{"compound": "Pt4Al3Sn5", "space_group": "P-43m", "method": "DFT-r2SCAN", "volume [Å³ per atom]": 20.3}
{"compound": "SrAu3", "space_group": "R-3m", "system": "on the lattice of SrZn3", "method": "DFT (LDA)", "density of states within about 0.2 eV of the Fermi level [states/eV per atom]": 0.252, "mean Fermi velocity [10⁵ m/s]": 7.669}
{"compound": "Ti2CuGe", "space_group": "P4/mmm, no. 123", "method": "PET-OMat-S (machine-learned potential)", "lowest optical phonon at the zone centre (negative if imaginary) [cm⁻¹]": 121.6}
{"compound": "SnSiO4", "space_group": "I41/a, no. 88", "method": "HISS", "calculated smallest direct gap [eV]": 5.191}
{"compound": "Sc2Se2Te", "space_group": "Immm", "system": "+1.5% biaxial strain in the (100) plane, other dimensions held", "method": "DFT-PBEsol", "energy relative to the unstrained cell [meV/atom]": 3.713, "mean in-plane stress, positive in tension [GPa]": 1.693}
{"compound": "Ba2Cd2Au4ZnCu", "space_group": "C222, no. 21", "system": "constrained to the Ba2Cd2Au4ZnAg lattice", "method": "DFT-HSE06", "remark": "doubtful", "density of states within about 0.2 eV of the Fermi level [states/eV per atom]": 0.322}
{"compound": "Bi4O4TeS", "space_group": "Cmmm, no. 65", "method": "DFT (LDA)", "volume [Å³ per atom]": 18.4}
{"compound": "Nb3SeTe8", "space_group": "C2/m, no. 12", "system": "shear strain of +3.38% between the [100] and [010] directions", "method": "r²SCAN+D3(BJ)", "mean distance to the nearest neighbour [Å]": 2.762, "shortest distance from Te to its first shell of neighbours [Å]": 2.733, "longest distance from Te to its first shell of neighbours [Å]": 2.975}
{"compound": "Li3ReO4", "space_group": "I-42m, no. 121", "system": "10 GPa", "method": "HSEsol+SOC", "calculated smallest direct gap [eV]": 1.650}
{"compound": "ZrMoN", "space_group": "P4/nmm", "system": "at 4 GPa", "method": "DFT-r2SCAN", "remark": "without LO-TO splitting", "highest zone-center phonon frequency [cm⁻¹]": 568}
{"compound": "RbTaSI2Cl2", "space_group": "C2, no. 5", "method": "DFT-HSE06", "calculated band gap [eV]": 2.54}
{"compound": "Ba2SrPbSe4", "space_group": "P2/m, no. 10", "system": "under biaxial strain of +0.75% in the (001) plane", "method": "DFT-PBEsol", "energy relative to the unstrained cell [meV/atom]": 0.707, "mean in-plane stress, positive in tension [GPa]": 0.470}
{"compound": "Mo7Ge", "space_group": "Pm-3, no. 200", "method": "rVV10", "formation energy [eV per atom]": 0.06}
{"compound": "Sn2Ge4SiC", "space_group": "Fmm2, no. 42", "system": "+0.8% [001] uniaxial strain", "method": "DFT-r2SCAN", "lattice constant a [Å]": 7.850, "lattice constant b [Å]": 7.944, "lattice constant c [Å]": 11.28, "density [g/cm³]": 5.364, "mean distance to the nearest neighbour [Å]": 2.261, "shortest distance from C to its first shell of neighbours [Å]": 2.065}
{"compound": "Co2Sn2Si", "space_group": "P-3m1, no. 164", "method": "DFT (LDA)", "density of states within about 0.2 eV of the Fermi level [states/eV per atom]": 0.600}
{"compound": "Ga3AlSb4", "space_group": "Amm2", "system": "+1.2% uniaxial strain along [001]", "method": "DFT-r2SCAN", "remark": "without LO-TO splitting", "highest zone-center phonon frequency [cm⁻¹]": 324}
{"compound": "BaCaMg", "space_group": "Imma", "method": "DFT-r2SCAN", "density of states within about 0.2 eV of the Fermi level [states/eV per atom]": 1.127, "Drude plasma energy (mean over directions) [eV]": 2.505, "resistivity times mean free path, ρλ (mean over directions) [10⁻¹⁶ Ω m²]": 26.83}
{"compound": "kesterite Cu2ZnSnSe4", "space_group": "I-4", "system": "+1% biaxial strain in the (100) plane, other dimensions held", "method": "PET-OMat-S (machine-learned potential)", "remark": "without LO-TO splitting", "highest zone-center phonon frequency [cm⁻¹]": 204, "experimental value": "unstrained Cu2ZnSnSe4 (I-4): highest zone-centre phonon = 236 cm⁻¹ (powder, Raman)"}
{"compound": "Sc2RuCo", "space_group": "Fm-3m, no. 225", "method": "DFT (LDA)", "formation energy [eV per atom]": -0.49}
{"compound": "RhPdNi2Ge2", "space_group": "P4mm, no. 99", "method": "SOGGA", "volume [Å³ per atom]": 12.9}
{"compound": "YZn3Co2", "space_group": "Cmmm", "method": "DFT-HSE06", "remark": "doubtful: the run may have ended in a false, metastable or unconverged electronic or spin state", "lowest optical phonon at the zone centre (negative if imaginary) [cm⁻¹]": -387.2}
{"compound": "magnetite (Fe3O4)", "space_group": "Fd-3m, no. 227", "system": "20 GPa", "method": "DFT-r2SCAN", "calculated band gap [eV]": 0.00}
{"compound": "Ga5N3As2", "space_group": "R3m, no. 160", "system": "5 GPa", "method": "MACE-MPA-0 (machine-learned potential)", "remark": "doubtful: it relaxed to a cell whose proportions differ from the given one's by over 8%; without LO-TO splitting", "highest zone-center phonon frequency [cm⁻¹]": 613}
{"compound": "Ba2TcH7", "space_group": "Cm, no. 8", "system": "shear strain of +6.75% between the [001] and [010] directions", "method": "DFT-r2SCAN", "remark": "doubtful: the cell may not be fully relaxed", "lowest optical phonon at the zone centre (negative if imaginary) [cm⁻¹]": 55.73}
{"compound": "AuH4WNS4", "space_group": "I-4, no. 82", "method": "HSE06+D3(BJ)", "mean electron effective mass [electron masses]": 2.58}
{"compound": "In3GaTe2Se2", "space_group": "R3m, no. 160", "method": "MVS", "hole mass (harmonic mean over directions) [m_e]": 0.347}
{"compound": "Y2PtTe", "space_group": "R-3m", "method": "SevenNet-0 (machine-learned potential)", "elastic constant C44 [GPa]": 31.31, "Poisson's ratio (Hill average)": 0.339, "longitudinal speed of sound in a polycrystal [km/s]": 3.706, "transverse speed of sound in a polycrystal [km/s]": 1.827, "elastic Debye temperature [K]": 200.4}
{"compound": "Sr2La2O2S3", "space_group": "C2/m, no. 12", "method": "DFT (LDA)", "formation energy [eV per atom]": -2.76}
{"compound": "RbY2CsS4", "space_group": "P-6m2, no. 187", "method": "BEEF-vdW", "volume [Å³ per atom]": 28.8}
{"compound": "GdSc4", "space_group": "I4/mmm, no. 139", "method": "DFT-PBEsol", "formation energy [eV per atom]": 0.04}
{"compound": "CsCuTe", "space_group": "P21/m", "method": "DFT-PBEsol", "volume [Å³ per atom]": 40.4}
{"compound": "MnZn3Se4", "space_group": "P-42m, no. 111", "method": "DFT-r2SCAN", "net magnetic moment [μB per atom]": 0.00}